Li13P4N10Br3 (Fm-3m): theory against experiment

Volume: experiment: 11.70 Å³/atom (298 K, diffraction) | calculated: HSE06 11.37 Å³/atom; r²SCAN 11.41 Å³/atom